Computed values

| Compound | Symmetry | Case | experiment | Theory | Volume [Å³ per atom] |
|---|---|---|---|---|---|
| Hf2Rh3Zn3 | P4mm | +0.5% biaxial strain in the (001) plane | - | DFT (PBE) | 16 |
| monoclinic In4Al2N4AsP | Cm | +3% [010] uniaxial strain | - | PET-MAD-S 1.6+D3(BJ) (machine-learned potential) | 17 |
| trigonal TiWC | P3m1 | - | - | PET-OMat-S (machine-learned potential) | 13 |
| InAlN2 | R-3m | - | - | DFT (PBEsol) | 10 |
| PbBr2 | Cmce | +2% biaxial strain in the (001) plane | unstrained PbBr2 (Pnma): volume 30.32 Å³/atom (diffraction) | DFT-LDA | 34 |
| rhombohedral AuCrC2O6 | R-3 | - | - | DFT-LDA | 10 |
| orthorhombic In3NP2 | Immm | - | - | DFT (PBE) | 18 |
| NbP | I41md | - | - | MACE-MPA-0+D3(BJ) (machine-learned potential) | 15 |
| tetragonal La2YSc3O9 | P4/mmm | - | - | r2SCAN meta-GGA | 13 |
| tetragonal HfZrNbN3 | I4mm | biaxially strained by +2% in the (110) plane | - | DFT (PBEsol) | 12 |
| cubic perovskite YAlO3 | Pm-3m | - | YAlO3 (P63/mmc): volume 12.34 Å³/atom (diffraction) | SevenNet-0+D3(BJ) (machine-learned potential) | 10 |
| orthorhombic Ta2TiCN2 | Amm2 | - | - | DFT (PBE) | 12 |
| orthorhombic PbSnSTe | Pmm2 | biaxially strained by +1% in the (001) plane | - | r2SCAN meta-GGA | 32 |
| Ag3Cu3Sn2 | Pm | -1.5% biaxial strain in the (001) plane | - | revPBE | 17 |
| HfZrH4 | Fd-3m | - | - | PET-MAD-S 1.6 (machine-learned potential) | 9 |
| zinc-blende AlP | F-43m | - | - | BLYP+D3(BJ) | 20 |
| B2 RhAl | Pm-3m | at 5 gigapascals | - | r2SCAN meta-GGA | 13 |
| trigonal ordered Sn0.3125Ge0.4375Si0.25 | P3m1 | - | - | PET-OMAD-S (machine-learned potential) | 25 |
| tetragonal Ag6InSn | P4/mmm | biaxially strained by -3% in the (001) plane | - | r2SCAN meta-GGA | 18 |
| hexagonal Zn4InScO7 | P63/mmc | - | - | DFT (PBE) | 13 |
| tetragonal ordered Ge0.75Sn0.25 | P-4m2 | biaxially strained by +2% in the (100) plane | - | MACE-MPA-0 (machine-learned potential) | 27 |
| orthorhombic Ti3V2N5 | Immm | -0.5% [100] uniaxial strain | - | DFT (PBEsol) | 9 |
| EuAgBi | P63/mmc | +2% biaxial strain in the (0001) plane | unstrained EuAgBi (P63/mmc): volume 27.94 Å³/atom (diffraction) | DFT (PBEsol) | 27 |
| cubic Ca3AsSb | Pm-3m | - | - | vdW-DF-C09 | 32 |
| orthorhombic CuN2 | Cmcm | at 20 gigapascals | - | DFT-LDA | 8 |
| rhombohedral NaSbSSe | R3m | - | - | PET-OMAD-S+D3(BJ) (machine-learned potential) | 23 |
| rhombohedral MgCdSnGeO6 | R3 | -2% [1-100] uniaxial strain | - | DFT (PBEsol) | 11 |
| Ge3Si | C2/m | +3% uniaxial strain along [001] | - | r2SCAN meta-GGA | 22 |
| orthorhombic NbWTaSi6 | Fmm2 | - | - | rev-vdW-DF2 | 14 |
| rhombohedral La2WO6 | R-3 | - | La2WO6 (Pmn21): volume 15.04 Å³/atom (298 K, diffraction) | PET-OMat-S (machine-learned potential) | 21 |
| monoclinic SnSi2O6 | C2 | -1.5% [100] uniaxial strain | - | DFT (PBE) | 15 |
| LuGe2 | Cmmm | +1% biaxial strain in the (100) plane | - | rev-vdW-DF2 | 21 |